{"formula": "Li₂Cu intermetallic", "sg": "P4/mmm", "xc": "DFT (PBEsol)", "remark": "without LO-TO splitting", "highest Γ-point phonon frequency [cm-1]": 377}
{"formula": "LuInGa2N4", "sg": "I-4", "xc": "DFT (PBEsol)", "remark": "without LO-TO splitting", "highest Γ-point phonon frequency [cm-1]": 623}
{"formula": "Mg2HgZn2S5", "sg": "R3m", "xc": "PET-OMat-S (machine-learned potential)", "remark": "without LO-TO splitting", "highest Γ-point phonon frequency [cm-1]": 379}
{"formula": "pyrite-type GeO₂", "xc": "r2SCAN meta-GGA", "remark": "without LO-TO splitting", "highest Γ-point phonon frequency [cm-1]": 715, "expt.": "GeO2 (rutile, P42/mnm): highest zone-centre phonon = 870 cm⁻¹ (single crystal, B2g, Raman)"}
{"formula": "tantalum tungsten oxide Ta₃WO₆", "sg": "R3", "xc": "DFT (PBEsol)", "max. Γ phonon freq. (computed cell) [cm-1]": 609.8}
{"formula": "LaIn intermetallic", "sg": "Cmcm", "xc": "DFT (PBEsol)", "mean density of states in a window of roughly ±0.2 eV centred on EF [states/eV per atom]": 1.259, "average electron speed at the Fermi level [10⁵ m/s]": 1.989, "orientationally averaged unscreened plasma frequency [eV]": 2.302, "bulk resistivity × MFP, directional mean [10⁻¹⁶ Ω m²]": 26.93}
{"formula": "Sc₉Hf₂Zr intermetallic", "sg": "Immm", "xc": "r2SCAN meta-GGA", "density [g/cm³]": 4.932, "mean nearest-neighbor separation [Å]": 3.217, "lattice parameter along the a axis [Å]": 4.599, "b lattice parameter [Å]": 9.040, "c-axis length [Å]": 13.81, "average distance from Zr to its 12 nearest neighbors [Å]": 3.241}
{"formula": "ReIr₃ intermetallic", "sg": "P6₃/mmc", "xc": "DFT (PBEsol)", "remark": "without LO-TO splitting", "highest Γ-point phonon frequency [cm-1]": 202}
{"formula": "YNiNS", "sg": "R3̄m", "xc": "optB86b-vdW", "remark": "doubtful: it includes the strain energy of another functional's geometry", "formation energy from the elements [eV atom⁻¹]": -0.86}
{"formula": "PbZnCd2Se2Te2", "sg": "Cm", "xc": "DFT-LDA", "volume per atom [Å^3/atom]": 28.9}
{"formula": "CuAl₂ intermetallic", "sg": "Immm", "xc": "DFT (PBEsol)", "volume per atom [Å^3/atom]": 14.3, "expt.": "CuAl2 (I4/mcm): volume = 14.96 Å³/atom (diffraction)"}
{"formula": "Pb2AlTaO6", "sg": "Fm-3m", "case": "-1% biaxial strain in the (001) plane", "xc": "r2SCAN meta-GGA", "elastic strain energy [meV atom⁻¹]": 2.604, "average in-plane normal stress (+ tensile, − compressive) [GPa]": -3.263}
{"formula": "CaMn₂Si₂N", "sg": "I4/mmm", "xc": "HSE06 hybrid DFT", "remark": "not the ground state; doubtful", "formation energy from the elements [eV atom⁻¹]": -0.26}
{"formula": "cubic BAs", "sg": "F4̄3m", "case": "+0.8% strain applied along the [110] axis", "xc": "r2SCAN meta-GGA", "remark": "without LO-TO splitting", "highest Γ-point phonon frequency [cm-1]": 699, "expt.": "unstrained BAs (zinc blende, F-43m): highest zone-centre phonon = 698 cm⁻¹ (single crystal, 294 K, Raman spectroscopy)"}
{"formula": "Sr2MgAg", "sg": "R3m", "xc": "DFT (PBEsol)", "bulk resistivity × MFP, directional mean [10⁻¹⁶ Ω m²]": 17.62, "product of resistivity and electron mean free path in the ab plane [10⁻¹⁶ Ω m²]": 16.52, "out-of-plane (c-axis) ρλ product [10⁻¹⁶ Ω m²]": 20.33, "Hill-averaged Poisson ratio": 0.319, "longitudinal wave velocity of the polycrystalline aggregate [km/s]": 2.897, "aggregate shear-wave velocity VS [km/s]": 1.494}
{"formula": "yttrium copper manganese germanide YCuMnGe₂", "sg": "I4̄m2", "case": "+0.75% strain applied along the [110] axis", "xc": "MACE-MPA-0 (machine-learned potential)", "elastic strain energy [meV atom⁻¹]": 0.386, "applied uniaxial stress (σ > 0 for tension) [GPa]": 0.937}
{"formula": "AgGaTeS", "sg": "I2₁2₁2₁", "xc": "B1WC", "remark": "doubtful: it includes the strain energy of another functional's geometry", "enthalpy of mixing ΔH_mix from the I4̄2d end members AgGaS₂ and AgGaTe₂ [meV atom⁻¹]": 38.93}
{"formula": "potassium lead titanium telluride K₂PbTiTe₄", "sg": "P2/m", "xc": "DFT (PBEsol)", "compression modulus [GPa]": 29}
{"formula": "NiAuSn₂ intermetallic", "sg": "P3̄m1", "xc": "r2SCAN+rVV10", "formation energy from the elements [eV atom⁻¹]": -0.22}
{"formula": "Mg₄Co intermetallic", "sg": "I4/m", "xc": "LDA (VWN)", "mean density of states in a window of roughly ±0.2 eV centred on EF [states/eV per atom]": 0.421}
{"formula": "silver aluminum gallium oxide Ag₃Al₂GaO₆", "sg": "C2/m", "xc": "DFT (PBEsol)", "compression modulus [GPa]": 166}
{"formula": "Sn₂Si₃C₄Ge", "sg": "R3m", "case": "under an applied pressure of 6 GPa", "xc": "HSEsol", "mean density of states in a window of roughly ±0.2 eV centred on EF [states/eV per atom]": 0.088}
{"formula": "potassium lutetium tantalum oxide K₃LuTa₂O₈", "sg": "P3̄m1", "xc": "r2SCAN meta-GGA", "effective mass of electrons [m_e]": 0.53}
{"formula": "B7P2As3Sb2", "sg": "R3m", "case": "+2.4% biaxial strain in the (11-20) plane", "xc": "r2SCAN meta-GGA", "lattice parameter along the a axis [Å]": 3.490, "c-axis length [Å]": 60.40, "density [g/cm³]": 4.810, "mean nearest-neighbor separation [Å]": 2.075, "shortest Sb nearest-neighbour distance [Å]": 2.180, "d_max from Sb to its first coordination shell [Å]": 2.348}